When InSnCu4 in F-43m, #216 is calculated with r²SCAN (remark: without LO-TO splitting), the highest-frequency Γ mode without LO–TO splitting is 279 cm^-1. When α-GeSe in Pnma (-1% uniaxial strain along [010]) is calculated with rVV10, the atomic volume is 25.0 Å^3/atom. In experiments on unstrained GeSe (Pnma), the volume is 22.91 Å³/atom (diffraction). We ran PBEsol on YSc2InN4 in I4/mmm, #139 and found that its C33 is 340.2 GPa, its C44 is 126.3 GPa, its Hill-averaged Poisson ratio is 0.234, its isotropic aggregate VP is 7.755 km s⁻¹, its transverse wave speed cT in a polycrystalline solid is 4.567 km s⁻¹ and its elastic-constant Debye temperature TD is 651.3 K. We ran HISS+SOC on K3Sc2AlSb3H3 in R3, #146 and found that its average electron effective mass is 0.94 m₀. When SnGe2 in P-3m1, #164 (-1% (0001) biaxial strain) is calculated with r2SCAN+SOC, the DOS near EF (about ±0.2 eV) is 0.028 states/eV per atom, the E_strained − E_unstrained is 2.376 meV per atom and the avg. in-plane stress (+ = tension) is -1.437 GPa. We ran HSE06 on GeSi5 in P3m1, #156 (under 1 GPa pressure) and found that its atomic volume is 20.2 Å^3/atom. When BeCd2ZnTe4 in I-4 is calculated with PBEsol, the formation energy from the elements is -0.37 eV atom⁻¹. We ran PBEsol on Cd2Be2S3Se in Amm2, #38 and found that its average electron effective mass is 0.21 m₀. We ran r²SCAN on Mo8CrW in P-1, #2 and found that its DOS near EF (about ±0.4 eV) is 0.635 states/eV per atom, its highest Γ-point phonon frequency of the simulation cell is 274.1 cm^-1 and its energy of mixing ΔE_mix (reference states: Mo4Cr and Mo4W, both in space group I4/m) is 6.277 meV per atom. When CaPdRuGe2 in I-4m2, #119 is calculated with HISS, the calculated band gap is 0.00 eV. When Fr2MnI2Cl4 in I4/mmm, #139 is calculated with r²SCAN (remark: without LO-TO splitting), the highest-frequency Γ mode without LO–TO splitting is 341 cm^-1. We ran EV93 on BaSe2Te in Cc, #9 and found that its orientationally averaged electronic relative permittivity εr,∞ is 7.980 and its polarization-averaged long-wavelength refractive index is 2.825. We ran PBEsol on HfZr5C3N3 in P3m1, #156 and found that its lowest optical phonon frequency at Γ (imaginary shown as negative) is 74.99 cm^-1, its ρph(300 K) in the ab plane is 40.07 micro-ohm cm, its phonon-limited resistivity along the c axis at room temperature is 33.00 micro-ohm cm, its electron-phonon mass enhancement parameter λ is 0.636 and its 300 K electron mean free path is 6.484 nm. When V3MoSi2 in Fmm2, #42 is calculated with MACE-MPA-0 (machine-learned potential), the atomic volume is 13.3 Å^3/atom. When Ti2IrNiCu2Al2 in P-4m2, #115 is calculated with HSE06, the calculated band gap is 0.00 eV. We ran HISS+SOC on β-gold monoselenide in C2/m, #12 (+1.5% axial strain in the [001] direction) (remark: doubtful) and found that its calculated band gap is 0.43 eV. In experiments on unstrained AuSe (β, C2/m), the band gap is 0.7 eV (bulk).